Calculated properties

When barium hexafluorostannate in R-3m is calculated with vdW-DF2, the enthalpy of formation is -3.29 eV/atom.

When La4Ga2Pb3Ge3 in C2 is calculated with WC, the computed VBM–CBM gap is 0.00 eV.

We ran SOGGA on MnMoCo2 in P4/mmm and found that its near-Fermi-level density of states (DOS, window half-width ≈ 0.4 eV) is 0.873 states/eV per atom, its near-EF spin polarization is 0.89 %, its largest local magnetic moment (spin contribution) is 1.419 Bohr magnetons and its mixing enthalpy with respect to P4/mmm MoCo and P4/mmm MnCo is -44.77 meV/atom.

We ran PBEsol+D3(BJ) on CaZnPb in P63mc (at 0.5 GPa) and found that its near-Fermi-level density of states (DOS, window half-width ≈ 0.2 eV) is 0.124 states/eV per atom.

When ordered AlP0.5As0.5 in R-3m (+2.4% (0001) biaxial strain) is calculated with revTPSS, the V/N is 17.4 A^3/atom.

When Ru2Si in Fm-3m (at 4 gigapascals) is calculated with optB88-vdW, the near-Fermi-level density of states (DOS, window half-width ≈ 0.2 eV) is 1.116 states/eV per atom and the Fermi velocity averaged over the Fermi surface is 4.877 10⁵ m/s.

We ran SevenNet-l3i5 (machine-learned potential) on BaZrN2O8 in P-3m1 (remark: without LO-TO splitting) and found that its maximum zone-center phonon frequency (no LO-TO splitting) is 1178 cm⁻¹.

We ran DFT (LDA) on CuScTe2 in R3m (remark: doubtful: it includes the strain energy of another functional's geometry) and found that its enthalpy of formation is -0.51 eV/atom.

We ran DFT-PBEsol on PbZn3Se4 in R3m and found that its computed Eg^dir is 1.193 eV.

When La2AgIn3 in P3m1 (at 4.5 gigapascals) is calculated with DFT-PBEsol, the computed VBM–CBM gap is 0.00 eV.

We ran DFT-r2SCAN on Ga4AlAs2Bi3 in Imm2 and found that its enthalpy of formation is -0.17 eV/atom.

When ScZnIn2 in P4/mmm is calculated with DFT-HSE06, the bulk modulus K is 72 GPa.

We ran SevenNet-0 (machine-learned potential) on cobalt disilicide in I4/mcm and found that its V/N is 12.3 A^3/atom. In the lab, CoSi2 (Fm-3m) shows a volume of 12.87 Å³/atom (diffraction).

When Sc2InAlN4 in C2/m is calculated with DFT-PBEsol, the V/N is 10.8 A^3/atom.

We ran GFN1-xTB (tight binding) on InGa6P7 in Imm2 and found that its V/N is 22.8 A^3/atom.

When 2-manganese tetraphosphide (-2% (010) biaxial strain) is calculated with MACE-MPA-0+D3(BJ) (machine-learned potential) (remark: without LO-TO splitting), the maximum zone-center phonon frequency (no LO-TO splitting) is 528 cm⁻¹.

We ran PET-OMat-S (machine-learned potential) on LiHf2N3 in P-3m1 and found that its enthalpy of formation is -1.61 eV/atom.

We ran DFT (LDA) on CsRb2Cl3 in P-3m1 and found that its average electron effective mass is 0.39 m₀.

We ran r²SCAN+SOC on SrFe2O6 in P-31m (remark: not the ground state) and found that its net magnetic moment μ is 0.67 Bohr magnetons per atom.

We ran DFT-HSE06 on Na2GeN2 in I4/mmm and found that its computed VBM–CBM gap is 1.44 eV.

When YAgSSe in R-3m is calculated with DFT-HSE06, the average electron effective mass is 0.32 m₀.

We ran r²SCAN+D3(BJ) on ZrSn2S2Se4 in C2/m (at 0.5 gigapascals) and found that its length of lattice vector a is 13.98 Å, its length of lattice vector b is 3.748 Å, its c is 8.772 Å, its density is 5.280 g/cm3, its average nearest-neighbor distance ⟨dNN⟩ is 2.636 Å and its shortest Zr–neighbor distance in the first coordination shell is 2.687 Å.

When Ti2MoAlC2 in P63mc is calculated with PET-OMat-S (machine-learned potential), the bulk modulus K is 179 GPa.

When Al2SiGeTe6 in Cm is calculated with optB86b-vdW, the V/N is 29.6 A^3/atom.